crystal  symmetry  method  remark  volume per atom [Å³ per atom]  experiment
rhombohedral MgSc2MnO6  R-3  r2SCAN  -  10.5  -
monoclinic BaMo2WSe3  P2_1/m  r2SCAN  -  22.8  -
PdAu4Ag4  I4/mmm  r2SCAN  -  17.0  -
hexagonal La2PtSe  P6_3/mmc  PET-OMAD-S (machine-learned potential)  -  27.7  -
tetragonal Ni8Al  I4/mmm  EAM (force field)  -  10.9  -
orthorhombic Zr2Pd2Au  Cmcm  EAM (force field)  -  19.2  -
orthorhombic Au4SnGeSb2  Imma  PBEsol  -  21.6  -
CoMg3Zn5  P-62m  PET-OMat-S (machine-learned potential)  -  16.1  -
CsAuF6  R-3m  r²SCAN+rVV10  -  17.7  -
PbS2  Pnnm  r2SCAN  -  28.1  -
Mg4SnTe2Se3  Cm  PBEsol  -  29.8  -
CaY5Ru4  P4/mmm  r2SCAN  -  23.0  -
monoclinic Cd5STe3Se  Cm  r2SCAN  -  25.7  -
trigonal InAl3As3Sb  P3m1  PET-OMat-S (machine-learned potential)  -  26.6  -
cubic Cr6GaGe  Pm-3  PBEsol  -  11.6  -
NiPdTl12  I4/mmm  r2SCAN  -  27.3  -
trigonal WMoCrC3  P3m1  r2SCAN  -  9.7  -
OsRuAl4  Pmc21  PET-OMat-S (machine-learned potential)  -  14.2  -
orthorhombic Ti4NbN5  Fmmm  PBEsol  -  9.6  -
hexagonal Ca3Cu3As2Sb  P-62m  PBEsol  -  19.2  -
In12C2P3N  P1  PBEsol  -  20.1  -
cubic Ba2OsH6  Fm-3m  PBEsol  -  14.0  -
orthorhombic SrO3  Aea2  SevenNet-0 (machine-learned potential)  doubtful: it relaxed to a cell whose proportions differ from the given one's by over 8%  14.8  -
cubic MnCo2Sn  Fm-3m  r²SCAN+rVV10  -  13.1  volume = 13.57 Å³/atom (diffraction)
rhombohedral Zn2PbMnO6  R3  PBEsol  -  10.9  -
orthorhombic IrNi5PtAg  I2_12_12_1  PBEsol  -  12.3  -
rhombohedral La2CuAl6Si4  R-3m  PET-OMAD-S (machine-learned potential)  -  19.8  -
rhombohedral Ti3MoC4  R-3m  r²SCAN+rVV10  -  10.1  -
triclinic Ti3Au3Zn3AlGa2  P-1  r²SCAN+D3(BJ)-ATM  -  15.5  -
La5RuSe4  I4/m  PBEsol  -  27.2  -
triclinic CuAg3Cd2Ge2S2Te6  P1  PBEsol  -  27.8  -
tetragonal Ti2Pd2AlSb  I-42d  r2SCAN  -  18.7  -